At the DFT-LDA level, BiSbSTe2 (space group R3m, rhombohedral) shows an atomic volume of 28.4 A^3/atom. At the DFT-LDA level, Cs2Zn2B2AsP3O16 (space group P1, triclinic) shows an atomic volume of 13.9 A^3/atom. At the DFT (PBEsol) level, PbAlGeH (space group P3m1, trigonal) (remark: doubtful: two programs disagree under PBEsol) shows an atomic volume of 18.4 A^3/atom. According to GFN1-xTB (tight binding), GaAl2P3 (space group I-4m2, tetragonal) has an atomic volume of 21.8 A^3/atom. According to DFT (PBEsol), SiGe2N4 (space group P2_1/m, monoclinic) has an atomic volume of 11.7 A^3/atom. According to Tersoff (force field), 3C-carborundum (space group F-43m, cubic) has an atomic volume of 10.4 A^3/atom. As measured, it has a volume of 10.35 Å³/atom (diffraction). According to PET-MAD-S 1.6 (machine-learned potential), Mg3As2 (space group C2/m) has an atomic volume of 21.2 A^3/atom. When Mg3As2 (Pn-3m) is measured, the volume is 22.70 Å³/atom (diffraction). At the DFT (PBE) level, ordered Ba0.5Sr0.5HfO3 (space group Fm-3m, cubic) shows an atomic volume of 14.5 A^3/atom.